At the DFT (PBEsol) level, BaSr3F8 in R-3m, No. 166 (under biaxial strain of -0.5% in the (0001) plane) shows a cell length a of 4.135 Å, a c lattice constant of 40.86 Å, a ρ of 4.547 g/cm^3, a mean distance to the closest neighbouring atom of 2.501 Å, a smallest first-neighbour distance of strontium of 2.480 Å and a d_max from Sr to its first coordination shell of 2.521 Å. According to r²SCAN+D3(BJ), Pt2Se3Te in P-3m1, No. 164 (under biaxial strain of +2% in the (0001) plane) has an average DOS within approximately ±0.4 eV of the Fermi level of 0.276 states/eV per atom, a strain energy per atom of 9.883 meV atom⁻¹ and an avg. in-plane stress (+ = tension) of 3.537 GPa. According to MACE-MPA-0 (machine-learned potential), MnFe2Pt3Ni6 in Pmm2 (+3.6% biaxial strain in the (100) plane) has an average volume per atom of 13.0 Å^3/atom. At the HSE06 hybrid DFT level, a nanosheet of ZrSSe (in the SnSSe lattice) shows a theoretical minimum direct band gap of 1.504 eV. At the SevenNet-0 (machine-learned potential) level, In3P2As in P3m1, No. 156 (+2% (0001) biaxial strain, out-of-plane dimension fixed) shows a strain energy per atom of 8.005 meV atom⁻¹ and an avg. in-plane stress (+ = tension) of 2.143 GPa. According to DFT (PBEsol), WC-type niobium nitride in P-6m2, No. 187 (remark: doubtful: it includes the strain energy of another functional's geometry) has a ΔE relative to P63/mmc (form 1) of -204.2 meV atom⁻¹. According to optB88-vdW, Ta2Ru2CN3 in P3m1, No. 156 (remark: doubtful: it includes the strain energy of another functional's geometry) has a formation enthalpy of -0.07 eV per atom. According to MACE-MPA-0 (machine-learned potential), Ca4As2Se in P-6m2, No. 187 has an average volume per atom of 36.6 Å^3/atom. At the DFT-LDA level, Sr4As2O in I4/mmm, No. 139 (remark: without LO-TO splitting) shows a top zone-centre optical mode of 387 cm^-1. According to DFT (PBE), Li6SiMoO8 in Pm, No. 6 (+3% (001) biaxial strain, out-of-plane dimension fixed) (remark: doubtful) has a directionally averaged hole effective mass (harmonic mean) of 7.779 mₑ. At the r2SCAN meta-GGA level, Cd2SbBr in R-3m, No. 166 shows a formation enthalpy of -0.36 eV per atom. At the DFT (PBEsol) level, PdCu4Al4Sn in Cm (+0.5% biaxial strain in the (001) plane) shows an average volume per atom of 14.9 Å^3/atom. At the DFT (PBE) level, vanadium pentoxide in Pbam, No. 55 shows a formation enthalpy of -2.27 eV per atom. In experiments on V2O5 (Pmmn), the formation enthalpy is -1552 kJ/mol, or -2.298 eV/atom (298 K). At the DFT (PBE) level, dreyerite (bismuth vanadate) (+2.4% [110] uniaxial strain, lateral dimensions fixed) shows a directionally averaged hole effective mass (harmonic mean) of 1.002 mₑ, a strain energy per atom of 2.571 meV atom⁻¹ and a longitudinal stress in uniaxial tension (+) or compression (−) of 2.656 GPa. At the PET-MAD-S 1.6 (machine-learned potential) level, YGa3N4 in Cmmm, No. 65 shows an average volume per atom of 10.7 Å^3/atom. According to vdW-DF-cx, In3Ga2AsSb4 in R3m (-2.4% biaxial strain in the (0001) plane, other dimensions held) has an average DOS within approximately ±0.2 eV of the Fermi level of 0.065 states/eV per atom, a strain energy per atom of 12.59 meV atom⁻¹ and an avg. in-plane stress (+ = tension) of -2.812 GPa. According to r2SCAN meta-GGA, B1 rubidium hydride (under biaxial strain of +1.5% in the (001) plane) (remark: doubtful: the differences between the cells may be largely numerical noise or rounding) has a me* of 0.48 mₑ. According to DFT (PBE), Sr6N2BiAs in Fm-3m, No. 225 has a formation enthalpy of -0.87 eV per atom. At the r2SCAN meta-GGA level, WTeMo2O12 in P4, No. 75 (under biaxial strain of -2.25% in the (100) plane) shows a strain energy per atom of 14.14 meV atom⁻¹ and an avg. in-plane stress (+ = tension) of -8.084 GPa. At the MACE-MPA-0 (machine-learned potential) level, RuNiGeSi in Pm, No. 6 shows a modulus of rigidity (Hill average) of 84.52 GPa and a polycrystalline Young's modulus (Hill) of 215.1 GPa. According to DFT (PBE), Hf3Zr2N5 in R-3m (+2% biaxial strain in the (0001) plane, other dimensions held) (remark: doubtful) has a strain energy per atom of 16.77 meV atom⁻¹. At the HSE06@PBE level, NaMgBO3 in C2/c, No. 15 shows a theoretical minimum direct band gap of 5.360 eV. At the MACE-MPA-0 (machine-learned potential) level, Ti4IrCu3 in P4/mmm shows a compression modulus of 136 GPa. At the PBE+U level, Cs4K2Fe2O5 in P4_2/mnm, No. 136 shows a net magnetization of 0.00 μ_B/atom. According to SevenNet-0 (machine-learned potential), AuSn2 in Fm-3m has an average volume per atom of 26.5 Å^3/atom. As measured, AuSn2 (Pbca) has a volume of 23.88 Å³/atom (diffraction). At the HSE06@PBE level, CdZnSn2O6 in R3, No. 146 (+3.38% shear, axes [1-100] and [0001]) shows a theoretical electronic band gap of 2.99 eV. At the HSE06@PBE level, WMoS2Se2 in P-6m2 (-1.5% biaxial strain in the (0001) plane) shows a theoretical minimum direct band gap of 1.488 eV. When WMoS2Se2 (alloy, P63/mmc) is measured, the optical gap is 1.74 eV (nanostructure, UV-Vis absorbance). At the SevenNet-l3i5+D3(BJ) (machine-learned potential) level, La2ScAlO6 in R-3, No. 148 shows a compression modulus of 172 GPa. At the Stillinger-Weber (force field) level, CdZnTe2 in I-42d, No. 122 shows an average volume per atom of 31.1 Å^3/atom. At the r2SCAN meta-GGA level, Pb2SbBr in P3m1, No. 156 (under biaxial strain of +0.75% in the (0001) plane) shows an average volume per atom of 38.9 Å^3/atom. At the GW (G₀W₀@PBE) level, Li6PAs in P-6m2, No. 187 (under biaxial strain of +1.5% in the (10-10) plane) shows a theoretical electronic band gap of 1.35 eV. According to DFT (PBE), BaMoP2O8 in C2/m, No. 12 (under biaxial strain of +1.6% in the (001) plane) has a net magnetization of 0.17 μ_B/atom.